Relaxed structures from a DFT study of Cr on Y's site in Y3Al5O12 (Ia-3d)

They can include metastable forms and reference structures, such as a clean host or a free molecule. Learned potentials proposed many of the starting structures, and made any amorphous part.

A periodic cell (Al20CrO48Y11, charge +3), relaxed in r2SCAN with forces of up to 0.15 eV/Å left:
80
Lattice="6.0052 6.0052 -6.0052 6.0052 6.0052 6.0052 6.0052 -6.0052 -6.0052" pbc="T T T"
O 11.914 0.466 -10.25
Al 10.632 0.033 -9.05
Al 9.014 2.998 -9.004
O 13.202 2.66 -8.64
O 9.476 1.194 -8.41
Al 11.985 3.039 -7.478
O 8.4 3.335 -7.219
O 7.796 -0.388 -6.6
O 6.639 -4.24 -6.366
O 11.455 1.748 -6.386
O 12.555 4.241 -6.308
Al 9.046 -1.499 -5.99
Al 5.999 -0.009 -5.996
Y 9.025 1.461 -6.028
Al 9.077 4.412 -6.022
Y 14.979 4.517 -5.988
Al 11.966 6 -5.952
O 6.617 1.775 -5.659
O 10.289 -0.362 -5.453
O 13.767 6.377 -5.364
O 7.748 5.458 -5.288
O 8.482 -2.678 -4.776
O 14.468 2.687 -4.755
O 9.653 3.316 -4.784
Al 5.936 2.972 -4.584
Y 6.041 -2.946 -4.471
Y 12.046 3.004 -4.475
O 6.398 -0.62 -4.203
O 11.53 5.424 -4.173
O 12.356 0.661 -4.106
O 8.613 1.227 -3.603
O 15.487 4.822 -3.572
O 7.268 3.71 -3.542
O 8.78 6.788 -3.479
Cr 7.501 5.546 -3.448
O 13.22 8.397 -3.376
O 4.862 2.417 -3.336
Y 4.498 -0.024 -3.015
Al 7.485 0.022 -2.972
Y 10.512 0.032 -2.959
Al 9.059 2.912 -2.999
Al 3.046 3.044 -2.997
Y 13.51 6.002 -2.991
Al 8.904 -2.828 -2.919
Al 10.386 5.937 -2.946
O 4.752 -2.367 -2.605
O 10.796 2.428 -2.592
O 13.254 3.629 -2.617
O 9.108 4.742 -2.504
O 2.663 1.24 -2.382
O 8.664 -1.112 -2.326
O 6.214 5.496 -2.186
O 6.342 0.608 -1.752
O 11.541 6.591 -1.793
Y 6.049 2.901 -1.46
Al 12.037 3.017 -1.478
Y 11.993 8.973 -1.525
O 8.371 2.622 -1.224
O 3.674 3.4 -1.217
O 9.564 8.616 -1.245
O 4.148 -0.347 -0.575
O 10.223 0.395 -0.556
O 11.376 4.229 -0.382
O 7.82 6.364 -0.334
Al 11.961 -0.013 -0.079
Y 2.958 1.527 -0.098
Al 8.981 1.509 0.029
Al 9.035 7.524 0.048
Y 8.973 4.528 0.064
Al 6.112 6.075 0.177
O 6.537 4.218 0.342
O 11.364 10.215 0.325
O 5.332 1.775 0.41
O 10.264 6.393 0.65
O 9.643 2.606 1.241
Al 5.968 3.004 1.517
O 8.615 4.788 2.393
O 4.726 3.546 2.654
Al 7.531 6.022 3.033
O 6.402 5.393 4.24

A periodic cell (Al20CrO48Y11, charge +3, atomic moments summing to 1.8 μB), relaxed in r2SCAN with forces of up to 0.23 eV/Å left:
80
Lattice="6.0052 6.0052 -6.0052 6.0052 6.0052 6.0052 6.0052 -6.0052 -6.0052" pbc="T T T"
O 11.942 0.432 -10.165
Al 10.629 -0.012 -8.965
Al 9.023 2.988 -9.006
O 13.235 2.607 -8.587
O 9.468 1.193 -8.405
Al 11.972 3.044 -7.46
O 8.41 3.337 -7.224
O 7.785 -0.38 -6.602
O 11.423 1.763 -6.38
O 6.623 -4.246 -6.339
O 12.571 4.245 -6.314
Al 9.011 -1.512 -5.995
Y 9.014 1.481 -6.016
Al 9.067 4.424 -6.018
Y 14.989 4.534 -5.982
Al 11.972 6.013 -5.962
O 6.597 1.781 -5.65
O 10.252 -0.379 -5.451
O 13.774 6.378 -5.366
O 7.752 5.47 -5.334
O 8.456 -2.677 -4.761
O 14.459 2.684 -4.763
O 9.647 3.342 -4.771
Al 5.957 2.999 -4.561
Y 6.04 -2.944 -4.469
Y 12.031 3.006 -4.488
O 6.391 -0.617 -4.211
O 12.4 0.617 -4.204
O 11.551 5.419 -4.177
O 8.612 1.245 -3.606
O 15.469 4.816 -3.575
O 7.232 3.754 -3.495
Cr 7.503 5.637 -3.463
O 8.848 6.804 -3.526
O 4.844 2.409 -3.35
O 13.23 8.393 -3.372
Y 4.509 -0.012 -3.003
Al 7.479 0.044 -2.982
Y 10.513 0.03 -2.997
Al 3.038 3.035 -2.996
Al 9.047 2.955 -2.993
Y 13.516 6.007 -2.995
Al 8.941 -2.83 -2.932
Al 10.407 5.914 -2.94
O 4.78 -2.373 -2.619
O 10.803 2.405 -2.604
O 13.244 3.616 -2.622
O 8.655 -1.115 -2.353
O 2.649 1.227 -2.393
O 9.154 4.761 -2.412
O 6.033 5.418 -1.968
O 6.346 0.618 -1.758
O 11.551 6.594 -1.788
Y 6.042 2.964 -1.477
Al 12.036 2.996 -1.481
Y 12.005 8.977 -1.523
O 9.586 8.635 -1.253
O 8.381 2.613 -1.218
O 3.644 3.388 -1.213
O 4.162 -0.354 -0.587
O 10.236 0.387 -0.548
O 11.388 4.213 -0.373
O 7.783 6.442 -0.382
Al 11.982 -0.026 -0.074
Y 2.966 1.512 -0.086
Al 8.989 1.498 0.024
Y 8.995 4.481 0.04
Al 6.021 6.02 0.03
Al 12.005 5.996 0.002
Al 9.079 7.569 0.044
O 11.373 10.222 0.327
O 5.332 1.782 0.406
O 6.588 4.221 0.371
O 10.226 6.373 0.631
O 9.658 2.607 1.227
Al 5.988 2.996 1.511
O 8.641 4.778 2.384
O 4.739 3.549 2.642
Al 7.537 5.999 3.003
O 6.39 5.405 4.208

A periodic cell (Al20CrO48Y11, charge -1, atomic moments summing to 3.5 μB), relaxed in r2SCAN with forces of up to 0.11 eV/Å left:
80
Lattice="6.0052 6.0052 -6.0052 6.0052 6.0052 6.0052 6.0052 -6.0052 -6.0052" pbc="T T T"
O 11.786 0.558 -10.163
Al 10.592 -0.018 -8.981
Al 9.02 2.986 -9.009
Al 14.986 2.977 -8.995
O 13.229 2.544 -8.613
O 9.416 1.196 -8.416
Al 12.006 3.02 -7.485
O 8.411 3.337 -7.23
O 7.794 -0.374 -6.62
O 6.605 -4.221 -6.369
O 11.397 1.79 -6.369
O 12.606 4.223 -6.334
Al 9.014 -1.508 -6.013
Y 9.019 1.488 -6.005
Al 9.029 4.479 -6.033
Y 15.019 4.505 -5.996
Al 6.033 5.985 -5.988
Al 12.005 6.005 -5.994
O 6.603 1.767 -5.654
O 7.801 5.596 -5.508
O 10.228 -0.379 -5.401
O 13.798 6.374 -5.389
O 8.398 -2.617 -4.795
O 14.417 2.658 -4.77
O 9.616 3.364 -4.794
Y 6.04 -3.03 -4.463
Al 5.987 2.967 -4.514
Y 12.004 2.997 -4.49
O 6.385 -0.606 -4.215
O 12.35 0.62 -4.186
O 11.61 5.409 -4.196
O 8.65 1.2 -3.612
O 15.415 4.797 -3.588
O 9.331 7.232 -3.645
O 4.779 2.382 -3.367
O 7.211 3.513 -3.398
O 13.225 8.379 -3.363
Cr 7.519 5.817 -3.168
Y 4.505 -0.009 -2.997
Al 7.515 -0.011 -2.995
Y 10.508 -0.007 -2.997
Al 3.008 3 -2.989
Al 8.979 3.007 -3.009
Al 10.431 6.02 -3.006
Y 13.514 5.999 -2.996
O 4.777 -2.394 -2.616
O 10.774 2.436 -2.615
O 13.225 3.606 -2.621
O 8.669 -1.195 -2.371
O 2.625 1.206 -2.403
O 9.241 4.835 -2.427
O 6.383 0.587 -1.782
O 5.665 5.342 -1.751
O 11.605 6.586 -1.792
Y 6.017 3.029 -1.503
Al 12.006 3.007 -1.484
Y 11.999 8.994 -1.501
O 8.405 2.627 -1.206
O 3.601 3.353 -1.209
O 9.619 8.629 -1.199
O 4.232 -0.378 -0.608
O 10.243 0.375 -0.553
O 11.394 4.219 -0.363
O 7.788 6.384 -0.447
Y 2.988 1.483 0.037
Al 9.011 1.506 0.016
Y 8.973 4.528 -0.01
Al 6.03 6.002 -0.011
Al 12 5.991 -0.001
Al 9.011 7.513 0.031
O 5.403 1.779 0.366
O 6.615 4.199 0.404
O 11.4 10.205 0.372
O 10.236 6.378 0.622
O 9.625 2.625 1.229
Al 6 2.979 1.51
O 8.629 4.779 2.411
O 4.782 3.585 2.638
Al 7.497 5.998 3.005
O 6.357 5.38 4.211

A periodic cell (Al40CrO96Y23, charge +3, atomic moments summing to 1.8 μB), relaxed in r2SCAN:
160
Lattice="0 0 -12.0104 0 12.0104 0 12.0104 0 0" pbc="T T T"
Al 8.986 1.496 -11.985
Al 3.02 4.498 -11.977
Y 9.013 4.497 -11.997
Al 6.01 5.994 -12.002
Al 5.974 12.007 -11.994
O 11.377 10.222 -11.702
O 5.327 1.758 -11.597
O 6.594 4.195 -11.617
O 0.613 7.791 -11.65
O 7.762 0.36 -11.385
O 4.221 5.634 -11.362
O 10.236 6.374 -11.398
O 1.735 11.473 -11.367
O 9.663 2.587 -10.771
O 2.442 3.323 -10.76
O 8.433 8.651 -10.798
O 3.628 9.361 -10.787
Al 11.959 9.005 -10.583
Al 5.989 2.974 -10.492
Y 0.038 3.062 -10.477
Y 6.036 8.988 -10.519
O 11.921 0.42 -10.19
O 0.39 5.393 -10.214
O 6.382 6.628 -10.214
O 5.553 11.404 -10.203
O 2.878 0.8 -9.598
O 8.64 4.782 -9.617
O 2.601 7.274 -9.612
O 9.46 10.819 -9.608
O 1.218 9.777 -9.523
Cr 1.497 11.661 -9.49
O 7.231 2.38 -9.365
O 4.733 3.505 -9.362
O 10.848 8.418 -9.373
Y 7.507 0.009 -9.014
Al 9.026 3.001 -9.002
Al 7.52 6.008 -9.009
Y 10.504 5.999 -9
Al 1.488 6.054 -8.999
Y 4.526 6.052 -8.99
Al 3.04 8.975 -9.012
Al 9.036 9.023 -9.015
Al 4.408 11.925 -8.976
Al 10.616 11.996 -8.981
Al 2.921 3.174 -8.927
O 7.247 9.638 -8.651
O 1.218 2.567 -8.604
O 10.791 3.63 -8.635
O 4.797 8.449 -8.633
O 9.468 1.192 -8.408
O 2.652 4.89 -8.375
O 8.656 7.234 -8.412
O 3.137 10.794 -8.429
O 0.01 11.445 -7.979
O 5.534 0.602 -7.817
O 6.371 5.397 -7.804
O 0.358 6.64 -7.787
Y 6.008 3.018 -7.501
Al 11.991 3.048 -7.476
Y 0.028 8.982 -7.5
Al 6.036 9.031 -7.509
O 3.576 2.644 -7.241
O 8.412 3.365 -7.22
O 2.376 8.64 -7.25
O 9.659 9.418 -7.247
O 10.222 5.644 -6.605
O 4.23 6.405 -6.611
O 7.769 11.66 -6.636
O 1.758 0.466 -6.367
O 11.402 1.791 -6.381
O 6.623 7.81 -6.382
O 5.363 10.244 -6.411
O 0.599 4.248 -6.345
Al 5.99 0.007 -6.013
Al 12.001 0.032 -6.007
Y 8.995 1.52 -6.003
Al 9.008 4.51 -6
Y 3.007 4.553 -5.966
Al 6.009 6.017 -5.998
Al 12.003 6.019 -5.991
Al 3.001 7.52 -6.014
Y 9.009 7.511 -6.008
Y 2.978 10.506 -5.976
Al 8.988 10.518 -6.037
Al 3.071 1.58 -5.947
O 11.404 7.816 -5.65
O 0.582 10.252 -5.663
O 6.584 1.792 -5.649
O 5.388 4.225 -5.634
O 10.242 11.647 -5.501
O 4.211 0.373 -5.388
O 7.788 5.641 -5.404
O 1.79 6.395 -5.397
O 2.414 2.682 -4.76
O 9.615 3.375 -4.782
O 3.597 8.66 -4.806
O 8.403 9.398 -4.806
Al 6 3.012 -4.497
Y 11.998 3.047 -4.491
Y 6.002 9.012 -4.507
Al 11.997 9.03 -4.517
O 0.393 0.617 -4.233
O 11.642 5.415 -4.208
O 5.636 6.622 -4.212
O 6.369 11.409 -4.226
O 8.639 1.201 -3.618
O 3.37 4.804 -3.588
O 9.378 7.225 -3.611
O 2.632 10.799 -3.623
O 4.785 2.403 -3.362
O 7.221 3.598 -3.363
O 1.204 8.417 -3.392
O 10.784 9.644 -3.386
Al 1.519 0 -3.01
Y 4.511 0.003 -3.013
Al 7.489 0.005 -2.998
Al 3.005 3.028 -2.993
Al 9.006 3.002 -2.995
Y 1.5 6.006 -2.998
Al 4.51 6.016 -2.992
Y 7.507 6.001 -3
Al 10.504 6.007 -2.994
Al 2.999 9.003 -3.013
Al 8.999 9.004 -3.014
Y 10.482 11.998 -3.025
O 10.795 2.366 -2.624
O 1.206 3.599 -2.613
O 7.218 8.416 -2.64
O 4.779 9.62 -2.631
O 2.627 1.221 -2.385
O 9.383 4.782 -2.386
O 3.365 7.227 -2.4
O 8.635 10.807 -2.388
O 6.355 0.601 -1.772
O 5.631 5.391 -1.774
O 11.646 6.606 -1.779
O 0.378 11.421 -1.808
Y 6.01 3 -1.492
Al 12.003 2.983 -1.486
Al 5.995 9.001 -1.507
Y 11.995 8.964 -1.539
O 8.398 2.622 -1.198
O 3.597 3.361 -1.193
O 9.609 8.631 -1.228
O 2.386 9.362 -1.231
O 10.215 0.369 -0.566
O 1.799 5.617 -0.582
O 7.795 6.36 -0.591
O 4.164 11.654 -0.602
O 11.418 4.203 -0.351
O 5.398 7.782 -0.373
O 6.577 10.225 -0.36
O 0.603 1.749 -0.338
Y 2.96 1.511 -0.079
Al 11.964 11.985 -0.094
Al 0.004 5.998 0.001
Y 3.01 7.479 -0.021
Al 9.015 7.497 -0.004
Al 3.057 10.433 -0.032
Y 8.977 10.499 -0.019

A periodic cell (Al40CrO96Y23, charge +1, atomic moments summing to 1.8 μB), relaxed in r2SCAN:
160
Lattice="0 0 -12.0104 0 12.0104 0 12.0104 0 0" pbc="T T T"
Al 8.989 1.494 -11.996
Al 3.009 4.497 -12
Y 9.017 4.492 -12.003
Al 0.003 5.993 -12.008
Al 5.979 12.001 -12.006
O 11.381 10.22 -11.675
O 5.363 1.761 -11.619
O 6.597 4.2 -11.629
O 0.609 7.791 -11.648
O 7.77 0.356 -11.397
O 4.217 5.632 -11.387
O 10.228 6.369 -11.404
O 1.774 11.531 -11.296
O 9.639 2.598 -10.781
O 2.41 3.353 -10.792
O 8.423 8.643 -10.801
O 3.628 9.345 -10.799
Al 11.978 9.01 -10.558
Y 0.036 3 -10.48
Al 6.002 2.973 -10.504
Y 6.015 8.993 -10.517
O 11.854 0.521 -10.185
O 0.376 5.393 -10.219
O 6.37 6.617 -10.222
O 5.577 11.405 -10.211
O 3.061 1.019 -9.632
O 8.636 4.782 -9.621
O 2.604 7.244 -9.61
O 9.432 10.808 -9.614
O 1.225 9.727 -9.488
O 7.233 2.378 -9.372
O 4.746 3.501 -9.381
O 10.832 8.405 -9.378
Cr 1.502 11.697 -9.324
Y 7.505 -0.001 -9.01
Al 2.927 3.012 -8.973
Al 9.022 2.994 -9.005
Al 1.495 6.007 -9.001
Y 4.499 6.01 -9.008
Al 7.51 6.003 -9.016
Y 10.508 5.993 -9.006
Al 3.016 8.988 -9.028
Al 9.03 9.014 -9.019
Al 4.404 12 -9.021
Al 10.605 11.999 -9.017
O 7.239 9.623 -8.653
O 1.196 2.518 -8.622
O 10.782 3.622 -8.632
O 4.784 8.445 -8.637
O 3.158 10.832 -8.486
O 9.448 1.187 -8.414
O 2.651 4.818 -8.401
O 8.647 7.222 -8.415
O 11.941 11.389 -7.98
O 5.559 0.596 -7.822
O 6.362 5.39 -7.812
O 0.367 6.618 -7.789
Y 5.991 2.991 -7.51
Al 11.997 3.026 -7.489
Y 0.026 8.993 -7.51
Al 6.021 9.023 -7.515
O 2.381 8.647 -7.255
O 3.593 2.631 -7.227
O 8.408 3.359 -7.224
O 9.645 9.399 -7.247
O 10.22 5.639 -6.607
O 4.219 6.39 -6.622
O 7.775 11.648 -6.631
O 1.802 0.387 -6.494
O 11.414 1.783 -6.379
O 0.594 4.233 -6.351
O 6.614 7.801 -6.387
O 5.37 10.238 -6.411
Al 0.069 0.034 -6.005
Al 5.986 0.005 -6.015
Al 3.011 1.52 -5.985
Y 9.016 1.499 -6.019
Y 2.995 4.516 -6.001
Al 9.006 4.5 -6.008
Al 6.002 6.007 -6.011
Al 12.006 6.009 -5.996
Al 3 7.521 -6.022
Y 9.01 7.511 -6.015
Y 2.962 10.54 -6.01
Al 9.005 10.515 -6.036
O 6.599 1.785 -5.651
O 0.59 10.227 -5.656
O 5.393 4.218 -5.643
O 11.403 7.805 -5.648
O 10.261 11.639 -5.508
O 4.225 0.377 -5.387
O 7.788 5.636 -5.414
O 1.789 6.39 -5.407
O 2.405 2.657 -4.776
O 9.615 3.366 -4.791
O 3.596 8.655 -4.806
O 8.41 9.39 -4.809
Y 0.003 3.007 -4.494
Al 6.001 3.002 -4.509
Y 5.992 9.016 -4.517
Al 12 9.019 -4.512
O 0.348 0.608 -4.194
O 11.64 5.407 -4.211
O 5.633 6.615 -4.223
O 6.373 11.398 -4.227
O 8.646 1.198 -3.62
O 3.368 4.797 -3.602
O 9.376 7.221 -3.614
O 2.624 10.8 -3.617
O 4.788 2.402 -3.37
O 7.219 3.596 -3.372
O 1.205 8.408 -3.383
O 10.791 9.632 -3.377
Al 1.503 0.007 -3.004
Y 4.5 0.004 -3.017
Y 10.509 0 -3.001
Al 3.002 3.012 -3
Al 9.006 2.998 -3.002
Y 1.498 6 -3.009
Al 4.503 6.01 -3.005
Y 7.504 6.001 -3.008
Al 10.504 6.004 -2.998
Al 2.996 9.011 -3.017
Al 9.001 9.008 -3.014
Al 7.499 12.004 -3.006
O 10.789 2.387 -2.62
O 1.209 3.602 -2.619
O 7.214 8.409 -2.648
O 4.78 9.615 -2.64
O 2.631 1.219 -2.392
O 9.374 4.785 -2.394
O 3.365 7.226 -2.405
O 8.637 10.797 -2.392
O 6.362 0.594 -1.787
O 5.632 5.395 -1.788
O 11.643 6.603 -1.783
O 0.395 11.41 -1.767
Y 5.997 2.993 -1.498
Al 12.008 2.987 -1.488
Al 5.997 9.003 -1.513
Y 12.002 8.988 -1.521
O 8.394 2.622 -1.208
O 3.605 3.361 -1.204
O 9.607 8.629 -1.227
O 2.39 9.371 -1.219
O 10.226 0.372 -0.563
O 1.793 5.627 -0.6
O 7.794 6.361 -0.599
O 4.177 11.642 -0.605
O 0.617 1.755 -0.361
O 11.413 4.203 -0.354
O 5.401 7.782 -0.38
O 6.586 10.218 -0.366
Y 2.973 1.498 -0.017
Al 6.007 5.995 -0.001
Y 3.006 7.489 -0.021
Al 9.012 7.496 -0.006
Al 3.032 10.462 0
Y 8.995 10.502 -0.017
Al 11.994 11.991 -0.022

A periodic cell (Al40CrO96Y23, charge -1, atomic moments summing to 3.5 μB), relaxed in r2SCAN:
160
Lattice="0 0 -12.0104 0 12.0104 0 12.0104 0 0" pbc="T T T"
Y 2.966 1.476 -11.976
Al 9.006 1.497 -12
Y 9.016 4.5 -11.999
Y 2.993 7.5 -12.006
Al 9.002 7.506 -12.007
Y 9.021 10.509 -12.003
Al 0.03 11.997 -11.992
Al 5.995 12.007 -12.005
O 0.593 7.779 -11.666
O 5.399 1.78 -11.632
O 6.608 4.212 -11.637
O 11.393 10.208 -11.641
O 1.787 11.616 -11.542
O 7.786 0.363 -11.399
O 4.223 5.629 -11.415
O 10.217 6.375 -11.405
O 9.613 2.624 -10.787
O 2.399 3.381 -10.798
O 8.4 8.643 -10.795
O 3.618 9.376 -10.809
Y 0.037 2.969 -10.482
Al 6.005 2.994 -10.504
Y 5.99 9.016 -10.509
Al 11.997 8.98 -10.519
O 11.756 0.613 -10.188
O 0.372 5.412 -10.221
O 6.373 6.614 -10.223
O 5.603 11.409 -10.209
O 3.263 1.186 -9.626
O 8.63 4.79 -9.616
O 2.662 7.199 -9.627
O 9.408 10.809 -9.609
O 7.225 2.391 -9.371
O 4.782 3.579 -9.376
O 10.775 8.39 -9.381
O 1.213 9.477 -9.402
Al 4.422 0.002 -9.008
Y 7.506 -0.001 -9.008
Al 10.59 -0.001 -9.005
Al 2.971 2.986 -8.995
Al 9.016 2.998 -9.004
Al 1.511 6.005 -9.007
Y 4.506 6.006 -9.007
Al 7.504 6.006 -9.007
Y 10.511 6.005 -9.007
Al 2.971 9.025 -9.021
Al 9.016 9.013 -9.01
Cr 1.503 11.996 -9.022
O 1.214 2.537 -8.614
O 10.775 3.621 -8.632
O 4.781 8.434 -8.639
O 7.225 9.619 -8.645
O 9.408 1.202 -8.407
O 2.663 4.812 -8.387
O 8.631 7.22 -8.398
O 3.255 10.83 -8.395
O 5.603 0.601 -7.806
O 6.373 5.398 -7.792
O 0.372 6.6 -7.794
O 11.747 11.392 -7.82
Y 5.99 2.995 -7.506
Al 11.998 3.029 -7.495
Y 0.035 9.043 -7.531
Al 6.005 9.018 -7.511
O 3.619 2.634 -7.206
O 8.4 3.367 -7.22
O 2.399 8.632 -7.218
O 9.612 9.386 -7.227
O 10.217 5.636 -6.609
O 4.223 6.383 -6.6
O 7.786 11.648 -6.616
O 1.786 0.393 -6.47
O 11.392 1.802 -6.374
O 6.607 7.799 -6.378
O 5.397 10.231 -6.383
O 0.593 4.232 -6.348
Al 0.029 0.013 -6.022
Al 5.995 0.004 -6.01
Al 3.012 1.513 -5.978
Y 9.021 1.502 -6.012
Y 2.993 4.511 -6.01
Al 9.002 4.504 -6.007
Al 0 6.013 -6.004
Al 6.004 6.008 -6.005
Al 3.006 7.518 -5.999
Y 9.015 7.511 -6.015
Y 2.964 10.537 -6.038
Al 9.006 10.514 -6.013
O 6.611 1.788 -5.64
O 5.404 4.219 -5.632
O 11.398 7.792 -5.649
O 0.602 10.22 -5.626
O 4.235 0.376 -5.387
O 7.79 5.64 -5.402
O 1.791 6.384 -5.394
O 10.229 11.643 -5.427
O 2.408 2.66 -4.776
O 9.606 3.376 -4.788
O 3.612 8.652 -4.789
O 8.403 9.381 -4.795
Y 0.007 2.998 -4.497
Al 6.008 3 -4.503
Y 5.995 9.019 -4.508
Al 12.004 9.001 -4.514
O 0.338 0.621 -4.196
O 11.636 5.408 -4.215
O 5.64 6.612 -4.216
O 6.38 11.402 -4.218
O 8.637 1.215 -3.61
O 3.375 4.792 -3.599
O 9.371 7.219 -3.609
O 2.629 10.797 -3.596
O 4.793 2.398 -3.371
O 7.22 3.605 -3.367
O 1.208 8.396 -3.38
O 10.787 9.602 -3.378
Al 1.488 0 -3.002
Y 4.5 0.001 -3.002
Al 7.506 0 -3.002
Y 10.505 0 -3.002
Al 3 3.003 -2.994
Al 9.006 3.002 -3
Y 1.5 6.005 -3.003
Al 4.506 6.005 -3.002
Y 7.506 6.005 -3.003
Al 10.504 6.005 -3.002
Al 3 9.008 -3.011
Al 9.006 9.008 -3.004
O 10.788 2.408 -2.625
O 1.209 3.614 -2.624
O 7.22 8.405 -2.637
O 4.793 9.613 -2.633
O 2.629 1.213 -2.408
O 9.371 4.792 -2.395
O 3.375 7.219 -2.406
O 8.637 10.795 -2.394
O 6.38 0.609 -1.787
O 5.639 5.398 -1.789
O 11.636 6.602 -1.789
O 0.339 11.39 -1.808
Y 5.996 2.992 -1.496
Al 12.004 3.009 -1.489
Y 0.007 9.012 -1.507
Al 6.008 9.01 -1.501
O 8.404 2.629 -1.208
O 3.613 3.359 -1.216
O 9.606 8.634 -1.216
O 2.408 9.351 -1.229
O 10.23 0.368 -0.574
O 1.792 5.628 -0.612
O 7.79 6.37 -0.602
O 4.236 11.636 -0.617
O 0.602 1.789 -0.376
O 11.398 4.218 -0.355
O 5.404 7.792 -0.373
O 6.611 10.223 -0.364
Al 3.007 4.494 -0.007
Al 0 5.997 0
Al 6.005 6.003 0.001
Al 3.014 10.498 -0.027

A periodic cell (Al40CrO96Y23, atomic moments summing to 2.7 μB), relaxed in r2SCAN:
160
Lattice="0 0 -12.0104 0 12.0104 0 12.0104 0 0" pbc="T T T"
Y 2.993 1.504 -11.985
Al 9.002 1.491 -11.996
Y 9.02 4.489 -12
Al 0.004 5.987 -12.006
Al 5.995 12.007 -12.008
O 11.388 10.204 -11.67
O 5.392 1.776 -11.63
O 6.606 4.21 -11.636
O 0.603 7.779 -11.65
O 7.784 0.354 -11.399
O 4.221 5.637 -11.403
O 10.225 6.369 -11.402
O 1.815 11.553 -11.356
O 9.638 2.601 -10.78
O 2.398 3.381 -10.804
O 8.413 8.64 -10.799
O 3.624 9.348 -10.815
Y 0.047 2.985 -10.464
Al 6.01 2.989 -10.504
Y 6.007 9 -10.518
Al 11.964 8.981 -10.545
O 11.824 0.485 -10.183
O 0.373 5.4 -10.217
O 6.374 6.618 -10.225
O 5.591 11.411 -10.218
O 3.196 1.17 -9.634
O 8.631 4.782 -9.622
O 2.616 7.235 -9.616
O 9.421 10.801 -9.608
O 1.187 9.662 -9.464
O 7.232 2.381 -9.372
O 4.775 3.558 -9.38
O 10.801 8.392 -9.373
Cr 1.504 11.633 -9.387
Al 4.409 0.027 -9.033
Al 2.954 2.981 -8.988
Al 9.021 2.991 -9.001
Al 1.502 6.001 -8.998
Y 4.504 6 -9.009
Al 7.506 6.002 -9.014
Y 10.509 5.991 -8.998
Al 3.003 8.996 -9.033
Al 9.017 9.01 -9.011
Y 7.506 12.009 -9.01
Al 10.604 11.985 -8.981
O 7.228 9.619 -8.654
O 1.202 2.557 -8.619
O 10.773 3.621 -8.626
O 4.781 8.44 -8.644
O 3.19 10.834 -8.523
O 9.433 1.191 -8.41
O 2.667 4.82 -8.394
O 8.638 7.218 -8.408
O 5.579 0.598 -7.817
O 6.367 5.399 -7.802
O 0.368 6.613 -7.791
O 11.811 11.383 -7.834
Y 5.99 2.999 -7.509
Al 11.998 3.03 -7.487
Y 0.008 9.034 -7.503
Al 6.01 9.022 -7.516
O 2.386 8.657 -7.253
O 3.613 2.639 -7.21
O 8.405 3.362 -7.219
O 9.619 9.387 -7.232
O 10.217 5.637 -6.605
O 4.219 6.396 -6.615
O 7.78 11.646 -6.627
O 1.799 0.388 -6.453
O 11.398 1.798 -6.368
O 6.609 7.804 -6.386
O 5.374 10.238 -6.407
O 0.593 4.236 -6.343
Al 0.047 0.019 -6.027
Al 5.99 0.007 -6.016
Al 3.013 1.521 -5.978
Y 9.022 1.499 -6.008
Y 2.993 4.519 -6.008
Al 9.004 4.501 -6.003
Al 6.001 6.012 -6.009
Al 12.008 6.013 -6
Al 2.997 7.53 -6.022
Y 9.006 7.507 -6.012
Al 9.002 10.514 -6.018
Y 2.955 10.554 -6.023
O 6.607 1.789 -5.646
O 5.399 4.225 -5.635
O 11.393 7.8 -5.647
O 0.604 10.214 -5.626
O 4.238 0.381 -5.387
O 7.787 5.638 -5.406
O 1.787 6.398 -5.405
O 10.236 11.638 -5.448
O 2.409 2.664 -4.772
O 9.612 3.372 -4.783
O 3.598 8.66 -4.806
O 8.405 9.382 -4.798
Y 0.009 3 -4.488
Al 6.007 3.005 -4.507
Y 5.993 9.019 -4.519
Al 12.001 9.005 -4.507
O 0.335 0.614 -4.188
O 11.641 5.411 -4.21
O 5.636 6.619 -4.221
O 6.381 11.397 -4.225
O 8.645 1.206 -3.609
O 3.371 4.798 -3.597
O 9.376 7.218 -3.608
O 2.628 10.801 -3.607
O 4.795 2.402 -3.37
O 7.224 3.601 -3.369
O 1.206 8.398 -3.375
O 10.791 9.615 -3.371
Al 1.499 0.009 -3.007
Y 4.503 0.009 -3.017
Al 3.004 3.008 -2.995
Al 9.011 2.999 -2.996
Y 1.501 6.001 -3.007
Al 4.505 6.012 -3.006
Y 7.506 6.002 -3.006
Al 10.506 6.002 -2.995
Al 2.998 9.011 -3.021
Al 9.003 9.005 -3.007
Al 7.506 12.005 -3.006
Y 10.507 12.009 -3.007
O 10.793 2.392 -2.611
O 1.214 3.602 -2.61
O 7.217 8.406 -2.645
O 4.787 9.616 -2.639
O 2.633 1.216 -2.394
O 9.375 4.786 -2.389
O 3.372 7.227 -2.406
O 8.638 10.793 -2.39
O 6.373 0.6 -1.789
O 5.636 5.399 -1.79
O 11.64 6.601 -1.78
O 0.385 11.402 -1.773
Al 0.004 2.986 -1.478
Y 6.006 2.996 -1.5
Al 6.004 9.006 -1.512
Y 12.008 8.987 -1.514
O 8.403 2.621 -1.203
O 3.619 3.36 -1.208
O 9.607 8.627 -1.22
O 2.399 9.368 -1.228
O 10.231 0.364 -0.567
O 1.796 5.632 -0.609
O 7.795 6.362 -0.602
O 4.211 11.645 -0.616
O 0.616 1.754 -0.35
O 5.405 7.788 -0.381
O 6.599 10.219 -0.367
O 11.414 4.202 -0.348
Al 3.011 4.5 -0.003
Al 6.009 6.001 -0.002
Y 3.004 7.493 -0.02
Al 9.008 7.496 -0.002
Al 3.048 10.472 -0.027
Y 9.005 10.5 -0.007
Al 12.008 11.985 -0.011
